DFT-LDA gives cubic TiAuCuZn [F-43m] a near-Fermi-level density of states (DOS, window half-width ≈ 0.2 eV) of 0.425 states/eV per atom and a mean Fermi speed of 3.989 10⁵ m/s.
SG4 predicts that tetragonal Sc2AuIn [P4/mmm] has a frequency of the lowest Γ-point optical mode (negative values denote imaginary frequencies) of 76.62 1/cm.
HSE06 hybrid DFT predicts that trigonal PtMo2S3Se3 [P3m1] has a calculated bandgap energy of 0.00 eV.
PET-OMAD-S+D3(BJ) (machine-learned potential) gives rhombohedral Ca2CuO2I [R-3m] a frequency of the lowest Γ-point optical mode (negative values denote imaginary frequencies) of 69.60 1/cm, an average κL at 300 K of 4.420 W m-1 K-1, a lattice thermal conductivity perpendicular to the c axis at 300 K of 4.845 W m-1 K-1, a lattice contribution to the c-axis thermal conductivity at 300 K of 3.568 W m-1 K-1 and an orientation-averaged phonon thermal conductivity at 300 K for isotopically pure material of 4.454 W m-1 K-1.
optB88-vdW predicts that cubic TiPtZnIn [F-43m] has a ΔEf of -0.41 eV/atom.
r2SCAN meta-GGA predicts that KCaI2Br [Cmcm] has an atomic volume of 37.8 A^3/atom.
r²SCAN+D4 gives tetragonal Cu2HgO4 [I41/amd] (using the Cu2ZnO4 cell parameters) a calculated direct band gap of 0.734 eV.
In experiments on MgSe (Fm-3m), the bulk modulus is 62.8 GPa (powder, energy-dispersive X-ray diffraction under pressure). r2SCAN meta-GGA predicts that MgSe [R3m] has a bulk modulus K of 50 GPa.
mBEEF predicts that γ′-TaCo3 (biaxial ε∥ = +1.6%, (111) plane) has a near-Fermi-level density of states (DOS, window half-width ≈ 0.2 eV) of 0.641 states/eV per atom, a mean Fermi speed of 3.034 10⁵ m/s, a strain energy Es of 9.543 meV per atom and an average in-plane normal stress (+ tensile, − compressive) of 8.650 GPa.
MACE-MPA-0 (machine-learned potential) predicts that monoclinic Ag2HgGeTe3S [Cm] has a ΔEf of -0.15 eV/atom.
WC gives trigonal BaCa2As2 [P-3m1] (using the BaCa2P2 cell parameters) a calculated bandgap energy of 1.28 eV.
MACE-MPA-0 (machine-learned potential) predicts that cubic YZrPtPd [F-43m] has a ΔEf of -0.86 eV/atom.
HSE06 hybrid DFT predicts that MnInAl2 [I4/mmm] has a bulk modulus K of 64 GPa.
PET-OMAD-S (machine-learned potential) predicts that orthorhombic calcium scandate [Cmcm] has a frequency of the lowest Γ-point optical mode (negative values denote imaginary frequencies) of 88.21 1/cm, an average κL at 300 K of 9.408 W m-1 K-1 and an orientation-averaged phonon thermal conductivity at 300 K for isotopically pure material of 9.448 W m-1 K-1.
r2SCAN meta-GGA predicts that orthorhombic V2BC [Amm2] (remark: without LO-TO splitting) has a highest phonon wavenumber at q = 0 (without LO–TO splitting) of 666 1/cm.
DFT (PBEsol) gives monoclinic Na6In2As3P [Cm] a frequency of the lowest Γ-point optical mode (negative values denote imaginary frequencies) of 12.28 1/cm.